Simulation summary

crystal & symmetry & system & theory & remark & largest atomic spin magnetic moment [Bohr magnetons] & experiment \\
\hline
O3-type NaCrS2 & R-3m & - & GGA-PBEsol & - & 2.681 & ordered moment 3 μB (O3-type layered, rhombohedral, for Cr, quoted experimental value) \\
LiAgReI6 & R3 & - & rev-vdW-DF2 & - & 2.194 & - \\
AlHf$_{11}$N$_{16}$ & No. 115 & - & GGA-PBEsol & - & 0.061 & - \\
rutile CrO2 & P42/mnm & (100) surface, 6.6 Å film & GGA-PBEsol & doubtful: differences from other cells or methods may come from unequal k-meshes, smearings or other settings & 1.845 & - \\
GaZn$_{17}$Se$_{3}$S$_{6}$Te$_{9}$ & No. 8 & - & GGA-PBEsol & doubtful & 0.048 & - \\
GdB3O6 & C2/c & - & LAK & - & 6.706 & - \\
VOCl & Pmmn & sheet, 2 layers & PBE+U & - & 1.860 & - \\
Li2MnSiO4 & Fmm2 & - & rSCAN & - & 4.444 & - \\
CeFeSi & P4/nmm & - & GGA-PBE & - & 0.316 & - \\
FeRuCl$_{6}$ & No. 146 & atomically thin sheet, layer count 1 & GGA-PBE & - & 3.811 & - \\
Zr$_{2}$N$_{2}$S & No. 194 & neutral interstitial Zr, supercell of 40 atoms & LDA & - & 0.000 & - \\
rhombohedral CrAuS2 & R-3m & - & LAK & - & 2.976 & - \\
Co$_{4}$NbTi & No. 216 & - & optB88-vdW & doubtful & 0.001 & - \\
Mn$_{3}$MgLi$_{2}$O$_{8}$ & No. 166 & - & HSE03 & - & 2.691 & Mn3MgLi2O8 (cation-ordered cubic spinel, P4332): ordered moment 3 μB (powder, for Mn, 1.8 K, SQUID magnetisation isotherm up to 7 T) \\
CrSBr & - & atomically thin sheet & rev-vdW-DF2 & - & 2.928 & - \\
WNiO$_{4}$ & No. 13 & - & HSE06 & - & 1.712 & ordered moment 2.25 μB (for Ni, by neutron diffraction, on a single crystal) \\